First-principles data

WZrS2Se2 in P3m1, on the lattice of WVS2Se2 by r²SCAN+D3(BJ) (remark: without LO-TO splitting) -> ω$_{max}$(Γ) 421 cm^-1
tetragonal CsCd$_4$P$_2$As in P4/mmm by r2SCAN (remark: without LO-TO splitting) -> ω$_{max}$(Γ) 258 cm^-1
tetragonal ScAuAg in I4mm, uniaxial strain ∥ [110]: -1% by r2SCAN (remark: without LO-TO splitting) -> ω$_{max}$(Γ) 218 cm^-1
tetragonal NbNi in P4/nmm by PET-OMat-S (machine-learned potential) (remark: without LO-TO splitting) -> ω$_{max}$(Γ) 241 cm^-1
cubic Li$_3$Tl in Fm$\bar{3}$m, under an applied pressure of 3 GPa by BEEF-vdW (remark: doubtful: the result may have an error that comes from the set-up or the analysis; without LO-TO splitting) -> ω$_{max}$(Γ) 443 cm^-1
rhombohedral Ga$_2$Al$_2$BAs$_5$ in R3m, +1.5% (10$\bar{1}$0) biaxial strain, out-of-plane dimension fixed by r2SCAN (remark: without LO-TO splitting) -> ω$_{max}$(Γ) 621 cm^-1
trigonal NbSnS$_2$Se$_2$ in P$\bar{3}$m1, (0001) biaxial strain, ε = +1.2% by rVV10 (remark: without LO-TO splitting) -> ω$_{max}$(Γ) 328 cm^-1
hexagonal CsKPdSi$_2$ in P$\bar{6}$m2 by r2SCAN (remark: without LO-TO splitting) -> ω$_{max}$(Γ) 658 cm^-1
tetragonal NbZrCu$_2$ in P4mm by r2SCAN (remark: without LO-TO splitting) -> ω$_{max}$(Γ) 239 cm^-1
Ga2AsSb in Cm by PBEsol (remark: without LO-TO splitting) -> ω$_{max}$(Γ) 254 cm^-1
orthorhombic LuNbO$_4$ in Cmcm by PBEsol (remark: without LO-TO splitting) -> ω$_{max}$(Γ) 885 cm^-1
tetragonal BaCa$_2$LaAu in P4/mmm by PBEsol (remark: without LO-TO splitting) -> ω$_{max}$(Γ) 200 cm^-1
tetragonal CaCo$_2$Si$_2$N in I4/mmm by HSE06 (remark: without LO-TO splitting) -> ω$_{max}$(Γ) 984 cm^-1
Y3As2 in R-3m by PET-OMat-S (machine-learned potential) (remark: without LO-TO splitting) -> ω$_{max}$(Γ) 204 cm^-1
MoTlOCl4 in C2, -1.5% biaxial strain in the (100) plane by r²SCAN+rVV10 (remark: without LO-TO splitting) -> ω$_{max}$(Γ) 866 cm^-1
cubic HfRuRhGa in F$\bar{4}$3m by PET-OMat-S (machine-learned potential) (remark: without LO-TO splitting) -> ω$_{max}$(Γ) 202 cm^-1
orthorhombic Cd$_2$Zn$_3$S$_2$Se$_3$ in Imm2, uniaxial strain ∥ [010]: -0.75% by PBEsol (remark: without LO-TO splitting) -> ω$_{max}$(Γ) 299 cm^-1
cubic ZrPdNiSn in F$\bar{4}$3m by HSEsol (remark: without LO-TO splitting) -> ω$_{max}$(Γ) 185 cm^-1
hexagonal Al$_2$C in P6$_3$/mmc by PBEsol+D3 (remark: without LO-TO splitting) -> ω$_{max}$(Γ) 662 cm^-1
WCo in Pmma, +1.5% biaxial strain in the (001) plane, other dimensions held by r2SCAN (remark: without LO-TO splitting) -> ω$_{max}$(Γ) 256 cm^-1
orthorhombic Hf$_3$CO$_2$ in Immm, (001) biaxial strain, ε = -2% by r2SCAN (remark: without LO-TO splitting) -> ω$_{max}$(Γ) 729 cm^-1
orthorhombic Pd$_2$B in Pnnm, +2% uniaxial deformation along [001], cell otherwise fixed by HSEsol (remark: without LO-TO splitting) -> ω$_{max}$(Γ) 576 cm^-1
SnS2 in R-3m, -0.8% biaxial strain in the (0001) plane by r²SCAN+D3(BJ) (remark: without LO-TO splitting) -> ω$_{max}$(Γ) 368 cm^-1 [lab value: unstrained SnS2 (P-3m1): highest zone-centre phonon 339 cm⁻¹ (single crystal, room-temperature far-infrared reflectivity)]
orthorhombic BeHg$_3$S$_2$Se$_2$ in Fmm2, (001) biaxial strain, ε = +2% by HSE06 (remark: without LO-TO splitting) -> ω$_{max}$(Γ) 515 cm^-1
orthorhombic Zn$_2$TiO$_4$ in Imma by r2SCAN (remark: without LO-TO splitting) -> ω$_{max}$(Γ) 688 cm^-1 [lab value: Zn2TiO4 (alloy, Fd-3m): highest zone-centre phonon 721 cm⁻¹ (295 K, polarized Raman)]
orthorhombic In$_4$GaP$_3$Bi$_2$ in Imm2 by PBEsol (remark: without LO-TO splitting) -> ω$_{max}$(Γ) 298 cm^-1
tetragonal Ti$_2$HfCN$_2$ in I4/mmm by PET-OMAD-S (machine-learned potential) (remark: without LO-TO splitting) -> ω$_{max}$(Γ) 668 cm^-1
rhombohedral In$_3$AlAs$_3$Bi in R3m by r2SCAN (remark: without LO-TO splitting) -> ω$_{max}$(Γ) 286 cm^-1
orthorhombic NiSi$_2$P$_3$ in Imm2, +3% uniaxial deformation along [100], cell otherwise fixed by MACE-MPA-0 (machine-learned potential) (remark: without LO-TO splitting) -> ω$_{max}$(Γ) 369 cm^-1
Ir2Si in P-62m by SG4 (remark: without LO-TO splitting) -> ω$_{max}$(Γ) 456 cm^-1
chalcopyrite CdGeAs$_2$, uniaxial strain ∥ [110]: +3% by PBEsol (remark: without LO-TO splitting) -> ω$_{max}$(Γ) 258 cm^-1 [lab value: unstrained CdGeAs2 (I-42d): highest zone-centre phonon 273.7 cm⁻¹ (room-temperature micro-Raman)]
tetragonal Nb$_5$Ru in P4/mmm by PBEsol (remark: without LO-TO splitting) -> ω$_{max}$(Γ) 251 cm^-1